* Ti2CCl2 MXene: DFT (r2SCAN) V/N 16.0 Å³/atom
* tetragonal KSrNb2O6 [P4/mmm, No. 123]: DFT (r2SCAN) V/N 12.9 Å³/atom
* monoclinic CuGaO2 [P21, No. 4]: DFT (r2SCAN) V/N 11.9 Å³/atom [expt.: CuGaO2 (R-3m): volume 11.32 Å³/atom (diffraction)]
* monoclinic Li2CoAlO4 [C2/m, No. 12]: r2SCAN+rVV10 V/N 7.9 Å³/atom